Simulation summary

Crystal & Symmetry & System & experiment & Theory & Remark & Result \\
\hline
FeSe (ferrous selenide) & P6$_{3}$/mmc & - & - & PBEsol & - & net magnetization 0.93 μB/atom \\
Pb$_{3}$SnSeTe$_{3}$ & P4/mmm & - & - & PBEsol & - & C44 14.93 GPa; Hill-averaged Poisson ratio 0.255; aggregate compressional wave velocity V$_{P}$ 3.280 km s⁻¹; aggregate shear-wave velocity V$_{S}$ 1.882 km s⁻¹; θ$_{D}$^el 197.3 K \\
CdGa$_{2}$S$_{4}$ (cadmium thiogallate) & Fd$\bar{3}$m & uniaxial ε_[001] = +2.4%, ε$_{⊥}$ = 0 & unstrained CdGa2S4 (I-4): band gap 3.44 eV & HSE06@PBE & - & calculated band gap 2.14 eV \\
Pb$_{2}$SnS$_{2}$Te & Immm & -3% (001) biaxial strain & - & PBEsol & - & E(ε) − E(0) 16.45 meV/atom; direction-averaged in-plane stress σ$_{ip}$ (positive for tension) -3.149 GPa \\
BiGaSe2Te & - & sheet, on the lattice of BiSbSe2Te & - & revTPSS & - & electron work function 5.78 eV \\
CaZrCo4Si4 & C2/m & -1.5% uniaxial strain along [010] & - & LDA & doubtful: the average over energy may be far from the value at the Fermi level itself, and can even change the other way & average DOS within approximately ±0.2 eV of the Fermi level 0.552 states/eV per atom \\
cubic perovskite cesium lead trifluoride & - & -1% (001) biaxial strain & - & LDA & - & min. optical phonon freq. at Γ (imag. as negative) -93.49 1/cm \\
In3GaSe3S & P3m1 & -1.2% biaxial strain in the (0001) plane & - & PET-OMAD-S+D3(BJ) (machine-learned potential) & - & E(ε) − E(0) 2.201 meV/atom; direction-averaged in-plane stress σ$_{ip}$ (positive for tension) -1.175 GPa \\
ordered GaP$_{0.5}$As$_{0.5}$ & P$\bar{4}$m2 & +1% (100) biaxial strain & unstrained GaP0.5As0.5 (alloy, F-43m): band gap 2.0 eV (300 K) & r2SCAN & - & calculated band gap 1.39 eV \\
Au & Fm-3m & - & volume 16.88 Å³/atom (293 K, diffraction) & TPSS & - & mean atomic volume 17.5 Å3/atom \\
Sc$_{2}$GaAlO$_{6}$ & Cm & - & - & PBEsol & - & formation enthalpy -3.08 eV atom⁻¹ \\
Li$_{2}$CoCl$_{4}$ & Cmmm & +1.5% uniaxial deformation along [010] & - & r2SCANh & doubtful: the cells may differ in a second way, such as a distortion that only some of them made, so their differences needn't come from the stated change & calculated band gap 2.51 eV \\
K8Cu3Co2O10 & Cm & - & - & PBE+U & - & mean atomic volume 17.6 Å3/atom \\
Cd2Zn2S3Se & P3m1 & - & - & Stillinger-Weber (force field) & - & min. optical phonon freq. at Γ (imag. as negative) 57.97 1/cm \\
InMn$_{7}$O$_{12}$ & C2/m & - & - & PBE+U & - & formation enthalpy -1.90 eV atom⁻¹ \\
NaAgClBr & R3m & - & - & MACE-MPA-0 (machine-learned potential) & - & min. optical phonon freq. at Γ (imag. as negative) 46.06 1/cm \\
AlB$_{5}$N$_{4}$P$_{2}$ & Amm2 & - & - & HSE06@PBE & - & calculated minimum direct band gap 1.268 eV \\
ordered W$_{0.5}$Mo$_{0.5}$Te$_{2}$ & P$\bar{3}$m1 & -1% uniaxial deformation along [0001] & - & LAK & - & calculated band gap 0.82 eV \\
ZnGeO$_{2}$ & P4mm & - & - & PBE & - & calculated band gap 1.57 eV \\
RuFeAl$_{2}$ & P4/mmm & pressure: 6 GPa & - & r2SCAN & doubtful & net magnetization 0.44 μB/atom \\
ScInGaN$_{3}$ & Imm2 & - & - & B3LYP & - & calculated band gap 2.66 eV \\
rock-salt zirconium mononitride & Fm$\bar{3}$m & - & - & SCAN & doubtful: it includes the strain energy of another functional's geometry & ΔE (vs. P63/mmc phase) -41.08 meV/atom \\
In$_{2}$GaAlAs$_{4}$ & Cm & - & - & r2SCAN & without LO-TO splitting & top zone-centre optical mode 350 1/cm \\
Ag$_{2}$PbO$_{2}$ (silver plumbite) & C2/c & +1.5% (001) biaxial strain & - & PBE & - & E(ε) − E(0) 0.806 meV/atom; direction-averaged in-plane stress σ$_{ip}$ (positive for tension) 0.597 GPa \\
AlB3N4 & P-6m2 & at 4 GPa & - & r2SCAN & - & average DOS within approximately ±0.4 eV of the Fermi level 0.149 states/eV per atom \\
Fe9NiPd2 & P4/mmm & - & - & AM05 & - & calculated band gap 0.00 eV \\
ZrTaSi$_{2}$ & Pmmn & - & - & PBE & - & formation enthalpy -0.41 eV atom⁻¹ \\
LiHf$_{5}$ & P$\bar{6}$2m & - & - & PBE & - & formation enthalpy 0.19 eV atom⁻¹ \\
NbP (niobium phosphide) & I4$_{1}$md & +0.75% (100) biaxial strain & - & PET-MAD-S 1.6 (machine-learned potential) & - & mean atomic volume 16.1 Å3/atom \\
WReS$_{3}$Se & - & isolated sheet & - & PBEsol & doubtful & electron work function 4.43 eV \\
NaSbF$_{6}$ (sodium hexafluoroantimonate(V)) & Fm$\bar{3}$m & - & - & PBE & - & Hill-averaged Poisson ratio 0.346; aggregate compressional wave velocity V$_{P}$ 3.588 km s⁻¹; aggregate shear-wave velocity V$_{S}$ 1.741 km s⁻¹; θ$_{D}$^el 217.6 K \\
Li$_{3}$Ag & I4/mmm & - & - & PBE+D3(BJ) & - & mean atomic volume 15.4 Å3/atom \\